Task: estimate the GFN1-xTB (tight binding) result for 2H-WSe$_{2}$ (-0.75% (0001) biaxial strain) (remark: without LO-TO splitting).
Answer: ω$_{max}$(Γ) 314 cm^-1
In the lab, unstrained WSe2 (P63/mmc) shows a highest zone-centre phonon of 310 cm⁻¹ (resonant Raman scattering).

Q: What does SCAN give for MoIr [P-3m1]?
A: The average DOS within approximately ±0.2 eV of the Fermi level is 0.723 states/eV per atom and the ⟨v$_{F}$⟩ is 5.083 10⁵ m/s.

Q: What does hybrid DFT (HSE06) give for Sr2HfRuO6 [C2/m] (+4.5% biaxial strain in the (001) plane)?
A: The magnetization M is 0.20 μB/atom.

Q: What does SevenNet-l3i5 (machine-learned potential) give for ordered Ga$_{0.5}$Al$_{0.5}$N [P3m1, #156]?
A: The mean atomic volume is 11.2 A^3/atom.

Task: estimate the revPBE result for MnCoPdNi [Pmm2, #25] (+2.25% (100) biaxial strain).
Answer: magnetization M 1.60 μB/atom

Task: estimate the DFT (PBEsol) result for HfSi$_{3}$O$_{8}$ [C2/m, #12] (lattice fixed to that of GeSi$_{3}$O$_{8}$).
Answer: m$_{e}$* 0.86 mₑ

Task: estimate the r2SCAN+rVV10 result for FeRu [Pm$\bar{3}$m, #221] (remark: doubtful).
Answer: mean atomic volume 13.0 A^3/atom

Q: What does PBE+D3(BJ) give for half-Heusler MgAuSn (4.5 GPa)?
A: The average DOS within approximately ±0.2 eV of the Fermi level is 0.313 states/eV per atom and the ⟨v$_{F}$⟩ is 10.94 10⁵ m/s.

Task: estimate the revPBE+D3(BJ)+U result for LaAuO$_{2}$ [R$\bar{3}$m, #166].
Answer: mean atomic volume 19.2 A^3/atom

Q: What does DFT-LDA give for LiGePO$_{5}$ [Pnma, #62]?
A: The formation enthalpy is -2.38 eV atom⁻¹.

Task: estimate the PET-OMAD-S (machine-learned potential) result for B$_{3}$NP$_{2}$ [P3m1, #156].
Answer: mean atomic volume 9.7 A^3/atom

Task: estimate the PET-OMAD-S (machine-learned potential) result for Ga5AlBi6 [P3m1].
Answer: mean atomic volume 31.7 A^3/atom

Q: What does DFT (PBE) give for HfSiC$_{2}$ [P6$_{3}$mc, #186] (+0.5% (0001) biaxial strain) (remark: doubtful)?
A: The ε(0) is 16.2.

Task: estimate the DFT (PBEsol) result for TiSi$_{2}$O$_{6}$ [C222, #21].
Answer: density ρ 2.344 g/cm^3, average nearest-neighbor distance 1.643 angstrom, cell parameter a 5.155 angstrom, b-axis lattice constant 9.434 angstrom, length of lattice vector c 5.826 angstrom and ⟨d⟩ from the Ti site to its 4 NNs 1.801 angstrom

Q: What does DFT (PBEsol) give for vacancy-ordered double perovskite Cs$_{2}$TeI$_{6}$?
A: The bulk modulus K is 12 GPa.

Task: estimate the DFT-LDA result for Co3Au3Sn2 [R3m].
Answer: magnetization M 0.43 μB/atom